First-principles data

Measurements on BaBrF (P4/nmm) find an optical gap of 7.6 eV (excitation spectrum threshold). We ran HSE06@PBE on PbFCl-type BaBrF and found that its calculated maximum bandgap in the neighbourhood of the Fermi energy is 5.982 eV and its calculated energy separation between the highest filled and lowest empty states is 5.982 eV.